DFT results

At the r²SCAN level, monoclinic Ga2N4SnZn (Pc) shows a κL along a at room temperature (BTE, r2SCAN) of 60.64 W/(m K), a lattice thermal conductivity along the b axis at room temperature (BTE, r2SCAN) of 59.75 W/(m K), a r2SCAN BTE lattice thermal conductivity along c at room temperature of 66.58 W/(m K), a phonon mean-free-path at a normalised accumulated thermal conductivity of 0.5 at room temperature (Peierls–Boltzmann equation, r²SCAN) of 496.6 nm, an average LTC at room temperature excluding isotope scattering, from r2SCAN Boltzmann transport calculations of 68.11 W/(m K) and a four-phonon contribution to the total scattering rate of heat-carrying phonons at room temperature (BTE, r2SCAN) of 3.8 %.
In experiments on BaSnO3 (Pm-3m), the volume is 13.87 Å³/atom (diffraction). At the r²SCAN level, cubic BaSnO3 (Pm-3m) shows an average volume per atom of 14.1 Å3/atom.
According to r²SCAN, orthorhombic B4MoW (1 0 1) (Pmmn) has an electron work function of 4.37 eV.
At the r2SCAN+rVV10 level, orthorhombic Ge2Li2S5 (Imm2) shows a magnetic moment of 0.00 μB/atom.
According to r2SCAN+rVV10, tetragonal GeSi2 (I-4m2) has a D_calc of 3.43 g/cc, an energy relative to competing phases of 9 meV atom⁻¹ and a cohesive energy (E_coh) of 4.56 eV per atom.
At the phonons at Γ and the response to a field (r2SCAN+rVV10) level, Sn2As3P (Pbam) shows a total (electronic + ionic) dielectric constant passed to AMSET of 15.2 and an effective polar phonon energy of 26 meV.
According to r²SCAN, orthorhombic Al4Sc (Cmmm) has a magnetic moment of 0.00 μB/atom.
According to HSE, triclinic O5Tl5V (P1) has a calculated energy band gap of 2.29 eV.
According to r²SCAN, cubic HfN4Sc3 (Pm-3m) has an electrical resistivity of a square nanowire 8 nm wide at room temperature (r2SCAN) of 24.5 μΩ-cm.
According to HSE06+D3, rhombohedral CdCl4Mg (R-3m) has an average volume per atom of 22.9 Å3/atom.
At the r²SCAN level, Co2Ni (Pnma) shows a magnetic moment of 1.45 μB/atom.
According to r2SCAN+rVV10, orthorhombic Bi2Co3CuSnZr3 (1 0 0) (Imm2) (non-spin-polarized) has a surface energy γ of 1.76 J/m².
According to r²SCAN, rhombohedral BaO3Sb (R-3) has a D_calc of 6.68 g/cc and a cohesive energy (E_coh) of 4.82 eV per atom.
At the r²SCAN level, MAX-phase CGaTi2 (0001) shows a surface energy γ of 2.27 J/m².
At the HSE level, hexagonal Ag2O3Pd (P63cm) shows a calculated smallest valence-to-conduction band separation at the same k-point of 1.60 eV.
At the Boltzmann equation in PET-MAD, on a structure that the potential relaxed and DFT didn't level, orthorhombic As2BiCs5Si (Pnma) (temperature: 300) shows a wave-like tunneling fraction of κL at room temperature from the Boltzmann transport equation with a machine learning potential of 38.82 %, a proportion of heat-carrying phonon scattering due to 4-phonon interactions at room temperature (Peierls-Boltzmann equation, machine-learning force field) of 11.1 %, a phonon mean free path at 50% cumulative lattice thermal conductivity at room temperature (BTE, machine-learning potential) of 9.0 nm, an a-axis lattice thermal conductivity at room temperature (BTE, machine-learned potential) of 0.25 W/(m K), a MLIP-based phonon thermal conductivity in the b direction at room temperature from Boltzmann transport theory of 0.35 W/(m K) and a c-axis κ_lat at room temperature from Boltzmann transport with a machine-learned force field of 0.24 W/(m K).
According to r²SCAN, monoclinic VO2F (vanadium dioxide fluoride) (Cc) has a hydrostatic piezoelectric coefficient dh of 27.7 pC/N, a maximum shear-mode piezoelectric charge coefficient of 76.7 pC/N and a largest squared coupling factor of the thickness-shear mode of 39.6 %.
According to r²SCAN, hexagonal BiRbSn (P63mc) has a shear modulus of 12 GPa and an E of 31 GPa.
According to HSE, pyrite-type magnesium dioxide has an average volume per atom of 9.4 Å3/atom.
At the r2SCAN+rVV10 level, orthorhombic Cs2ZnBr4 (caesium tetrabromozincate) (Pnma) shows a bulk modulus B0 of 15 GPa.
At the r²SCAN level, monoclinic BeGeMgN4Si (Pc) shows a bulk modulus B0 of 193 GPa.
According to r2SCAN+rVV10, hexagonal CuSnTi (P63mc) has a D_calc of 7.69 g/cc, an energy relative to competing phases of 9 meV atom⁻¹, a cohesive energy (E_coh) of 4.44 eV per atom and a total DOS at the Fermi energy of 0.40 per eV per atom.
According to r²SCAN, monoclinic Ir2O4Sr (P21/m) has an E_f of -1.37 eV per atom.
According to r²SCAN, tetragonal Be6Cu7 (I4/mmm) has a product λ⟨ω²⟩ of EPC constant and mean square phonon frequency in r2SCAN, with any SOC correction of 451 meV² and an ωln of 27.6 meV.